{"formula": "Pd7Ge", "sg": "Fm-3m, #225", "xc": "r²SCAN", "average DOS within approximately ±0.2 eV of the Fermi level [states/eV per atom]": 1.234}
{"formula": "ReTe2", "sg": "P63/mmc", "xc": "vdW-DF-cx", "average DOS within approximately ±0.2 eV of the Fermi level [states/eV per atom]": 1.003}
{"formula": "Ga5N3Sb2", "sg": "R3m", "xc": "r²SCAN", "average DOS within approximately ±0.2 eV of the Fermi level [states/eV per atom]": 0.217}
{"formula": "V3CuN", "sg": "Pm-3m", "xc": "DFT-LDA", "average DOS within approximately ±0.2 eV of the Fermi level [states/eV per atom]": 0.984, "G_H [GPa]": 102.1, "E_VRH [GPa]": 269.9, "second-order elastic constant C11 [GPa]": 440.8, "second-order elastic constant C12 [GPa]": 158.0, "second-order elastic constant C44 [GPa]": 81.91}
{"formula": "AuSn4InSb4", "sg": "P2, #3", "xc": "MGGAC", "average DOS within approximately ±0.2 eV of the Fermi level [states/eV per atom]": 0.460}
{"formula": "Ti2Cu3", "sg": "I4/mmm, #139", "case": "(001)-plane biaxial strain: -0.5%", "xc": "GGA-PBEsol", "average DOS within approximately ±0.2 eV of the Fermi level [states/eV per atom]": 0.918, "spin polarization near E_F [%]": -2.48, "highest spin moment of any atom [Bohr magnetons]": 0.261, "E(ε) − E(0) [meV/atom]": 0.200, "mean in-plane stress (negative in compression) [GPa]": -0.664}
{"formula": "Cr3Si-type Nb3Al", "case": "uniaxially strained by -1% along [001]", "xc": "r2SCAN+SOC", "average DOS within approximately ±0.2 eV of the Fermi level [states/eV per atom]": 1.406, "E(ε) − E(0) [meV/atom]": -0.145, "σ (uniaxial, tension positive) [GPa]": -0.805}
{"formula": "Mn3Ge", "sg": "Pm-3m, #221", "xc": "GGA-PBEsol", "average DOS within approximately ±0.2 eV of the Fermi level [states/eV per atom]": 1.125, "⟨v_F⟩ [10⁵ m/s]": 1.858, "spin polarization near E_F [%]": 62.01, "highest spin moment of any atom [Bohr magnetons]": 1.672, "MCA energy (positive for easy-axis anisotropy) [meV/atom]": 0.000, "MAE density (easy axis if positive) [MJ/m³]": 0.000, "measured": "Mn3Ge (D0_22, I4/mmm): magnetic anisotropy constant 0.91 MJ/m³ (298 K); Mn3Ge (P63/mmc): ordered moment 2.2 μB (for Mn, give or take 0.1, at 10 K, by polarised neutron diffraction, on a single crystal)"}
{"formula": "MgLaIrGe2", "sg": "I-4m2, #119", "case": "uniaxially strained by +1.2% along [001]", "xc": "r²SCAN", "average DOS within approximately ±0.2 eV of the Fermi level [states/eV per atom]": 0.428, "E(ε) − E(0) [meV/atom]": 1.214, "σ (uniaxial, tension positive) [GPa]": 1.620}
{"formula": "Ba2IrPtIn4", "sg": "Amm2", "case": "+2% uniaxial strain along [010], other dimensions held", "xc": "GGA-PBEsol", "remark": "doubtful", "average DOS within approximately ±0.2 eV of the Fermi level [states/eV per atom]": 0.380}
{"formula": "stannite Cu2MnSnS4", "sg": "I-42m", "case": "+1% uniaxial strain along [001]", "xc": "SCAN", "average DOS within approximately ±0.2 eV of the Fermi level [states/eV per atom]": 0.055, "spin polarization near E_F [%]": 39.02, "highest spin moment of any atom [Bohr magnetons]": 4.237, "measured": "Cu2MnSnS4 (I-42m): ordered moment 4.28 μB (for Mn, at 2 K, by neutron diffraction, on a single crystal)"}
{"formula": "Zr5TaGe4", "sg": "P4/m, #83", "case": "(001)-plane biaxial strain: +1%", "xc": "GGA-PBEsol", "remark": "doubtful: the k-mesh, or the interpolation on it, may be too coarse", "average DOS within approximately ±0.2 eV of the Fermi level [states/eV per atom]": 0.640}
{"formula": "ScCu2Zn", "sg": "P4/mmm, #123", "xc": "SCAN", "average DOS within approximately ±0.2 eV of the Fermi level [states/eV per atom]": 0.451, "⟨v_F⟩ [10⁵ m/s]": 6.165}
{"formula": "Mo2Au", "sg": "I4/mmm, #139", "xc": "OFR2", "average DOS within approximately ±0.2 eV of the Fermi level [states/eV per atom]": 0.738, "⟨v_F⟩ [10⁵ m/s]": 5.237}
{"formula": "NiAg3Cu4", "sg": "Pmm2", "xc": "r²SCAN", "average DOS within approximately ±0.2 eV of the Fermi level [states/eV per atom]": 0.284}
{"formula": "ZrNiGa", "sg": "P-62m, #189", "xc": "SCAN", "average DOS within approximately ±0.2 eV of the Fermi level [states/eV per atom]": 0.349}
{"formula": "Ba2AuCuAs2", "sg": "P-6m2, #187", "case": "at 2 gigapascals", "xc": "r²SCAN", "average DOS within approximately ±0.2 eV of the Fermi level [states/eV per atom]": 0.076}
{"formula": "Co4Al3Si", "sg": "R3, #146", "case": "applied [1-100]–[0001] shear of +5.4%", "xc": "r2SCAN+rVV10", "average DOS within approximately ±0.2 eV of the Fermi level [states/eV per atom]": 0.739, "E(ε) − E(0) [meV/atom]": 11.18, "shear stress component [GPa]": 5.716}
{"formula": "SrIrGe3", "sg": "I4mm, #107", "xc": "GGA-PBEsol", "average DOS within approximately ±0.2 eV of the Fermi level [states/eV per atom]": 0.335}
{"formula": "SnRe2S5Te", "sg": "P3m1, #156", "xc": "MS2", "average DOS within approximately ±0.2 eV of the Fermi level [states/eV per atom]": 0.595}
{"formula": "Ti5ZnTl2", "sg": "I4/mmm, #139", "xc": "MS2", "average DOS within approximately ±0.2 eV of the Fermi level [states/eV per atom]": 1.038}
{"formula": "tetragonal YC2", "sg": "I4/mmm", "case": "-2% uniaxial strain along [110]", "xc": "r²SCAN", "average DOS within approximately ±0.2 eV of the Fermi level [states/eV per atom]": 0.241, "⟨v_F⟩ [10⁵ m/s]": 9.612, "E(ε) − E(0) [meV/atom]": 3.760, "σ (uniaxial, tension positive) [GPa]": -4.581}
{"formula": "Sc4TiCd5", "sg": "P4/mmm", "xc": "HSE", "average DOS within approximately ±0.2 eV of the Fermi level [states/eV per atom]": 0.532, "spin polarization near E_F [%]": -4.52, "highest spin moment of any atom [Bohr magnetons]": 1.181}
{"formula": "TaRh6Ga", "sg": "P4/mmm, #123", "xc": "r²SCAN", "average DOS within approximately ±0.2 eV of the Fermi level [states/eV per atom]": 0.661}
{"formula": "In4N2AsSb", "sg": "P-4m2, #115", "case": "uniaxially strained by +0.5% along [100]", "xc": "GGA-PBEsol", "average DOS within approximately ±0.2 eV of the Fermi level [states/eV per atom]": 0.260, "E(ε) − E(0) [meV/atom]": 0.091, "σ (uniaxial, tension positive) [GPa]": 0.363}
{"formula": "ordered In0.75Al0.25P", "sg": "R-3m, #166", "case": "uniaxially strained by -1.5% along [0001]", "xc": "r²SCAN", "average DOS within approximately ±0.2 eV of the Fermi level [states/eV per atom]": 0.440, "E(ε) − E(0) [meV/atom]": 1.543, "σ (uniaxial, tension positive) [GPa]": -1.393}
{"formula": "ordered Ta2In0.5Ga0.5", "sg": "C2/m, #12", "case": "(001)-plane biaxial strain: +1%", "xc": "GGA-PBEsol", "average DOS within approximately ±0.2 eV of the Fermi level [states/eV per atom]": 0.815, "E(ε) − E(0) [meV/atom]": 1.793, "mean in-plane stress (negative in compression) [GPa]": 1.645}
{"formula": "Mo2Ir3", "sg": "P3m1, #156", "case": "at 12 gigapascals", "xc": "SCAN", "average DOS within approximately ±0.2 eV of the Fermi level [states/eV per atom]": 0.706}
{"formula": "Au4Pt3", "sg": "Imm2, #44", "xc": "vdW-DF-cx", "average DOS within approximately ±0.2 eV of the Fermi level [states/eV per atom]": 0.740}
{"formula": "HfTa6Nb2", "sg": "P-3m1, #164", "xc": "r²SCAN", "average DOS within approximately ±0.2 eV of the Fermi level [states/eV per atom]": 1.288}
{"formula": "BaMg2Au2", "sg": "I4/mmm, #139", "case": "[001] axis strained by +1.5%, remaining dimensions unchanged", "xc": "GGA-PBEsol", "average DOS within approximately ±0.2 eV of the Fermi level [states/eV per atom]": 0.479, "E(ε) − E(0) [meV/atom]": 1.073, "σ (uniaxial, tension positive) [GPa]": 1.097}
{"formula": "V3Cr3Ge2", "sg": "R32, #155", "xc": "OFR2", "average DOS within approximately ±0.2 eV of the Fermi level [states/eV per atom]": 0.499}